* lead iron tantalate (Pb2FeTaO6) (P4/mmm), +2.4% biaxial strain in the (001) plane: LDA (remark: not the ground state) near-Fermi-level density of states (DOS, window half-width ≈ 0.2 eV) 0.345 states/eV per atom, spin polarisation near the Fermi level -55.23 %, maximum local spin moment 2.684 μ_B; vs observed: unstrained Pb2FeTaO6 (alloy, R3m): ordered moment = 3.08 μB (for Fe, 10 K, neutron powder diffraction)
* CuFe3O2F6 (P21/c): PBE+U formation enthalpy -2.14 eV atom⁻¹
* cubic perovskite lead metagermanate, +2% uniaxial strain along [001]: HSE06 theoretical Eg (direct) 2.790 eV
* RuBiO3 (R3c), +3% biaxial strain in the (0001) plane, other dimensions held: r²SCAN near-Fermi-level density of states (DOS, window half-width ≈ 0.2 eV) 0.667 states/eV per atom, strain-induced change in total energy 30.70 meV per atom, mean in-plane stress σ∥ (positive = tensile) 12.89 GPa
* NaSbSeTe (R3m): GGA-PBEsol atomic volume 28.4 A^3/atom
* zinc-blende aluminum antimonide, -2.4% biaxial strain in the (001) plane: HSE06@PBE theoretical Eg (direct) 2.086 eV; vs observed: unstrained AlSb (zincblende, F-43m): smallest direct gap = 2.2 eV (300 K)
* B3 zinc oxide, -1% biaxial strain in the (111) plane: HSE06@PBE theoretical Eg (direct) 2.360 eV; vs observed: unstrained ZnO (zinc blende, F-43m): band gap = 3.27 eV
* WSSe, 2D slab: GGA-PBEsol valence band maximum below the vacuum level 5.38 eV
* SnSi2O6 (C222), on the lattice of GeSi2O6: rSCAN theoretical bandgap energy 4.09 eV
* GeSi4C5 (I-4m2): GFN1-xTB (tight binding) atomic volume 11.5 A^3/atom
* HfGeSiO6 (P2): HSE06@PBE theoretical Eg (direct) 6.112 eV
* Pb2MgTeO6 (Fm-3m), +0.75% biaxial strain in the (001) plane: r²SCAN lowest zone-center optical phonon frequency (negative if imaginary) -109.0 cm-1
* corundum-type chromia, -2.25% uniaxial strain along [0001], other dimensions held: GGA-PBEsol magnetization M 0.00 μ_B/atom
* L10 CuAu, at 6 GPa: WC atomic volume 13.8 A^3/atom; vs observed: CuAu (P4/mmm) at ambient pressure: volume = 14.39 Å³/atom (diffraction)
* ordered Ge0.75Si0.25 (C2/m): MACE-MPA-0 (machine-learned potential) (remark: without LO-TO splitting) top zone-centre optical mode 409 cm-1
* MoTaC2 (R-3m), at 9 GPa: GGA-PBEsol theoretical bandgap energy 0.00 eV